Calculated properties

formula; symmetry; system; method; remark; result; experiment
La2Pd6Sn; P-3; neutral native lanthanum interstitial (La_i), 27-atom supercell, referenced to the pure elements; HSE06 hybrid DFT; doubtful: it includes the strain energy of another functional's geometry; defect formation enthalpy ΔHf 2.38 eV; -
rock-salt SnTe; Fm-3m; tantalum incorporated on the tin sublattice (Ta_Sn), site fraction 1/16; HSE06 hybrid DFT; doubtful: it includes the strain energy of another functional's geometry; substitutional energy 2.03 eV; -
NbSe2Cl2; P-1; -; PET-OMat-S+D3(BJ) (machine-learned potential); -; volume 23.1 A^3/atom; volume 23.68 Å³/atom (diffraction)
CoPdNi; P3m1; -; DFT (PBEsol); -; "density of electronic states g(E) within roughly 0.4 eV on either side of the Fermi level 1.195 states/eV per atom; spin polarisation in the vicinity of the Fermi level -60.32 %; max. atomic spin moment ms 1.852 μ_B"; -
PtNi4Cu4(100) surface; I4/mmm; d_slab = 7.6 Å; r2SCAN meta-GGA; doubtful; net spin moment 0.32 μ_B/atom; -
Gd2B3C2(010) surface; Cmmm; d_slab = 13.6 Å; HSE06 hybrid DFT; -; "density of electronic states g(E) within roughly 0.2 eV on either side of the Fermi level 0.267 states/eV per atom; spin polarisation in the vicinity of the Fermi level -15.62 %; max. atomic spin moment ms 7.091 μ_B"; -
Ti2SbS; R3m; neutral O interstitial, 52-atom cell; r²SCAN+D3(BJ)-ATM; -; density of electronic states g(E) within roughly 0.4 eV on either side of the Fermi level 0.648 states/eV per atom; -
LiCrSe2(11-20) surface; R-3m; d_slab = 14.6 Å; r²SCAN+rVV10; -; electron affinity χ 4.78 eV; -
NbSiSe; P4/nmm; two-dimensional (2D) nanosheet, 1L; rVV10; -; cleavage energy 0.49 J/m2; -
Mg3CdHgSeTe4; Cm; -; DFT (PBEsol); -; "shear modulus (VRH average) 12.69 GPa; Hill-averaged Young's modulus 34.37 GPa; highest Γ-point phonon frequency of the simulation cell 278.9 cm⁻¹; Cd4HgSeTe4–Mg4HgSeTe4 mixing energy (Imm2 endmembers as reference) -2.922 meV per atom; Hill-averaged Poisson ratio 0.355; speed of sound (longitudinal, polycrystalline) 3.353 km s⁻¹"; -
ZrSiP2; Pm; tin incorporated on the silicon sublattice (Sn_Si), Sn doping level: 14.3%; HISS; -; density of electronic states g(E) within roughly 0.4 eV on either side of the Fermi level 0.045 states/eV per atom; -
VMo2; I4/mmm; neutral hydrogen at an interstitial site (H_i), Mo-rich environment, 27 atoms per supercell; PET-OMat-S (machine-learned potential); -; defect formation enthalpy ΔHf 0.09 eV; -
Ta3MnGa2C2; P3m1; Nb substituting for Ta (site 2 of 3), 1 in 12; r2SCAN meta-GGA; -; "unit-cell parameter a 3.097 Å; c-axis length 13.20 Å; mean dopant-site bond length (CN = 3) 2.196 Å; change in cell volume per atom 0.145 %"; -
CaTiP2O8; C2/m; silicon incorporated on the phosphorus sublattice (Si_P), site fraction 1/6; Hartree-Fock; doubtful; calculated maximum bandgap in the neighbourhood of the Fermi energy 13.28 eV; -
MgYSc4Se8; R3m; neutral scandium-site vacancy (V_Sc) (4-fold site), calculated in a cell of 28 atoms; r2SCAN meta-GGA; -; density of electronic states g(E) within roughly 0.4 eV on either side of the Fermi level 0.313 states/eV per atom; -
Co2Ni3Al2(100) surface; C2/m; d_slab = 11.2 Å; AM05; -; work function 4.08 eV; -
ScMn3Ni6Cu6; R3; -; DFT (PBEsol); -; calculated electronic band gap 0.00 eV; -
Pb2STe(001) surface; C2/m; d_slab = 21.5 Å; DFT (PBEsol); -; specific surface energy 0.37 J/m2; -
chalcopyrite AgAlSe2; I-42d; lutetium incorporated on the silver sublattice (Lu_Ag), site fraction 1/8; r2SCAN meta-GGA; -; "unit-cell parameter a 6.039 Å; c-axis length 11.05 Å; mean dopant-site bond length (CN = 4) 2.699 Å; change in cell volume per atom 2.307 %"; -
Ag2HgSnSe4; Pmn2_1; silicon incorporated on the tin sublattice (Si_Sn), site fraction 1/4; TM; doubtful: the k-points may have missed a band edge, or a crossing of bands; calculated highest occupied to lowest unoccupied eigenvalue gap 0.091 eV; -
Nb2PtRh5; P4/mmm; far pair; PET-OMat-S (machine-learned potential); -; pairwise interaction energy ΔE_int (positive = repulsive) 0.050 eV; -
LiMnF4; P21/c; (110) surface, 8.5 Å film; HISS; -; net spin moment 0.67 μ_B/atom; -
TiRuRhIn; F-43m; neutral Ti-on-In antisite, 32-atom cell; r²SCAN+rVV10; -; density of electronic states g(E) within roughly 0.4 eV on either side of the Fermi level 0.403 states/eV per atom; -
NaN3; R-3m; C substituting for N (4-fold site), 1 in 39; AM05; -; "total spin moment ms of the cell 1 μ_B; max. atomic spin moment ms 0.366 μ_B"; -